DFT results

optB88-vdW run on antiperovskite Sr3SnO finished: longitudinal sound speed in the polycrystalline material = 4.588 km/s, isotropic aggregate V_S = 2.851 km/s, Debye temperature Θ_D from the average sound velocity = 311.1 K
r2SCAN meta-GGA run on CsI (Fm-3m) (remark: doubtful) finished: longitudinal sound speed in the polycrystalline material = 2.050 km/s, isotropic aggregate V_S = 1.093 km/s, Debye temperature Θ_D from the average sound velocity = 93.30 K; vs expt.: CsI (CsCl structure, Pm-3m): transverse speed of sound = 1.267 km/s (polycrystal, derived from elastic constants and density, VRH average); CsI (CsCl type, Pm-3m): longitudinal speed of sound = 2.225 km/s (286 K, Hill average of single-crystal elastic constants, ultrasonic pulse); CsI (Pm-3m): Debye temperature = 102 K
PET-OMat-S (machine-learned potential) run on perovskite KZnF3 (Pm-3m) finished: longitudinal sound speed in the polycrystalline material = 5.470 km/s, isotropic aggregate V_S = 2.919 km/s, Debye temperature Θ_D from the average sound velocity = 401.9 K; vs expt.: longitudinal speed of sound = 5.733 km/s (cubic perovskite, 295 K, isotropic Hill average of measured single-crystal elastic constants, ultrasonic pulse), transverse speed of sound = 3.121 km/s (cubic perovskite, 295 K, isotropic Hill average of measured single-crystal elastic constants, ultrasonic pulse), Debye temperature = 437.3 K (cubic perovskite, 295 K, from elastic constants, from Hill-average sound velocities, ultrasonic pulse)
DFT (PBE) run on SnSe (Fm-3m, no. 225), on the lattice of PbSe finished: longitudinal sound speed in the polycrystalline material = 3.525 km/s, isotropic aggregate V_S = 2.142 km/s, Debye temperature Θ_D from the average sound velocity = 226.6 K; vs expt.: unstrained SnSe (Pnma): transverse speed of sound = 1250 m/s, or 1.25 km/s (ultrasonic pulse echo), Debye temperature = 189 K (polycrystal, calorimetric, T^3 term of the low-temperature heat capacity); unstrained SnSe (α, Pnma): longitudinal speed of sound = 2717 m/s
PET-OMat-S (machine-learned potential) run on NiN (F-43m, no. 216) finished: longitudinal sound speed in the polycrystalline material = 6.219 km/s, isotropic aggregate V_S = 1.745 km/s, Debye temperature Θ_D from the average sound velocity = 274.6 K
SevenNet-0 (machine-learned potential) run on B1 KCl finished: longitudinal sound speed in the polycrystalline material = 3.395 km/s, isotropic aggregate V_S = 1.861 km/s, Debye temperature Θ_D from the average sound velocity = 193.9 K; vs expt.: longitudinal speed of sound = 3.929 km/s (rock salt, single crystal, 298 K, Hill average of single-crystal elastic constants, ultrasonic pulse), transverse speed of sound = 2.18 km/s (sylvite, isotropic polycrystalline average), Debye temperature = 227 K (298 K, calorimetric, room temperature fit)
MACE-MPA-0 (machine-learned potential) run on KBiNb2O6 (Fm-3m, no. 225) finished: longitudinal sound speed in the polycrystalline material = 6.107 km/s, isotropic aggregate V_S = 3.136 km/s, Debye temperature Θ_D from the average sound velocity = 438.2 K
SevenNet-l3i5 (machine-learned potential) run on Ta3AlC (Pm-3m) finished: longitudinal sound speed in the polycrystalline material = 5.257 km/s, isotropic aggregate V_S = 2.433 km/s, Debye temperature Θ_D from the average sound velocity = 327.3 K